DFT results

PBE0@PBE gives Sr3Si2Sb4 [C2/c] a calculated band-gap energy of 1.7 eV. PBEsol0 predicts that GeSi3C3Sn [C2] (+1.5% biaxial strain in the (001) plane) has a calculated band-gap energy of 1.6 eV. DFT-PBEsol predicts that Al2AgCo [P4/mmm] (-3.6% biaxial strain in the (001) plane, other dimensions held) has a calculated band-gap energy of 0.0 eV. vdW-DF-C09 gives HfZrN2 [P4/mmm] (+2% biaxial strain in the (100) plane) a calculated band-gap energy of 0.0 eV. DFT (LDA) predicts that PbHgSe2 [P3m1] has a calculated band-gap energy of 0.3 eV. When AlAs (F-43m) is measured, the band gap is 2.16 eV (cubic, indirect). HSE06@PBE predicts that B3 aluminum arsenide has a calculated band-gap energy of 2.1 eV. Experimentally, ZnS (F-43m) has a band gap of 3.85 eV (zincblende, 19 K, measured value quoted from literature). GLLB-SC predicts that zinc-blende ZnS [F-43m] has a calculated band-gap energy of 3.8 eV. LDA (VWN) gives NiCo2Ru2 [R3m] a calculated band-gap energy of 0.0 eV. In experiments on MgSnO3 (phase not stated), the optical gap is 3.38 eV (film, direct allowed, spray-deposited from 1:1 Mg:Sn solution, annealed at 500 C, Tauc plot). PBE0@PBE gives ilmenite-type magnesium metastannate [R-3] a calculated band-gap energy of 5.1 eV. In the lab, SiO2 (amorphous, fused silica) shows a band gap of 9.0 eV (298 K). mBJ gives ideal beta-cristobalite silicon dioxide a calculated band-gap energy of 9.0 eV. DFT-HSE06 gives a sheet of CrGaS2I2 a calculated band-gap energy of 1.6 eV. Experiment gives YTaO4 (P2/c) an optical gap of 5.1 eV (at an unstated temperature, from absorption and luminescence, on a powder). HSE06@PBE predicts that M'-type yttrium tantalate (-0.75% biaxial strain in the (001) plane) has a calculated band-gap energy of 5.9 eV. Measurements on unstrained Ni5Y (Haucke compound, P6/mmm) find a band gap of 0 eV (a metal, no gap). WC gives Ni5Y [P6/mmm] (+2% biaxial strain in the (0001) plane) a calculated band-gap energy of 0.0 eV. DFT-r2SCAN predicts that GaBNP [Pmm2] (remark: doubtful: the gap is so narrow that the bands may be crossed or inverted) has a calculated band-gap energy of 0.1 eV. DFT-PBE gives Pt2GeSi [Pmn2_1] (+1% biaxial strain in the (010) plane) a calculated band-gap energy of 0.0 eV. LDA (VWN) predicts that γ′-Fe4C has a calculated band-gap energy of 0.0 eV. HSE06@PBE predicts that MgSrOS [R3m] has a calculated band-gap energy of 3.4 eV. HSE06@PBE predicts that AlGaSrTe4 [I222] (on the lattice of BaGaAlTe4) (remark: doubtful) has a calculated band-gap energy of 1.4 eV. DFT (LDA) predicts that PbCuO2 [P4/nmm] (+1.6% biaxial strain in the (001) plane, other dimensions held) has a calculated band-gap energy of 0.0 eV. LAK predicts that B2 NiBe (+1.6% biaxial strain in the (001) plane) has a calculated band-gap energy of 0.0 eV. HSE06@PBE gives ZrSiC2 [P63mc] a calculated band-gap energy of 1.6 eV. GW (G0W0@PBE) predicts that Li5NaP2 [P3m1] (-2% biaxial strain in the (0001) plane) has a calculated band-gap energy of 1.6 eV. DFT-PBE predicts that HfZrPb2O6 [P4mm] (+1% biaxial strain in the (001) plane, other dimensions held) has a calculated band-gap energy of 2.2 eV. HSE06@PBE gives ZrHfSr2O6 [C2/m] a calculated band-gap energy of 5.7 eV.